{"formula": "(112̄0)-oriented CaYTeSe surface", "sg": "R3m", "case": "film 8.4 angstroms in thickness", "xc": "LDA", "computed band-gap energy [eV]": 0.00}
{"formula": "BaSrSeTe", "sg": "R3m", "xc": "HSEsol", "computed band-gap energy [eV]": 2.37}
{"formula": "CsHSe", "sg": "R3m", "case": "(11-20) surface, 16.8 Å film", "xc": "HSE06", "computed band-gap energy [eV]": 3.68}
{"formula": "VSe2", "sg": "P-6m2", "case": "sheet, 1 layer", "xc": "PBEsol+DMFT", "computed band-gap energy [eV]": 0.00}
{"formula": "(001)-oriented Au₄Al surface", "sg": "P2₁3", "case": "film 10.4 angstroms in thickness", "xc": "PBEsol", "computed band-gap energy [eV]": 0.00, "lab value": "bulk Au4Al (P213): band gap 0 eV (a metal, no gap)"}
{"formula": "V₂Fe", "sg": "P3̄m1", "xc": "r2SCAN", "computed band-gap energy [eV]": 0.00}
{"formula": "Sc₃Ir₂Ga₄", "sg": "C2/m", "xc": "r2SCAN", "computed band-gap energy [eV]": 0.00}
{"formula": "(100)-oriented orthorhombic antiperovskite Ba₃GeO surface", "case": "film 3.8 angstroms in thickness", "xc": "HSE06", "computed band-gap energy [eV]": 0.19, "lab value": "Ba3GeO (Pnma): optical gap 0.58 eV (at an unstated temperature, by diffuse reflectance, on a polycrystal)"}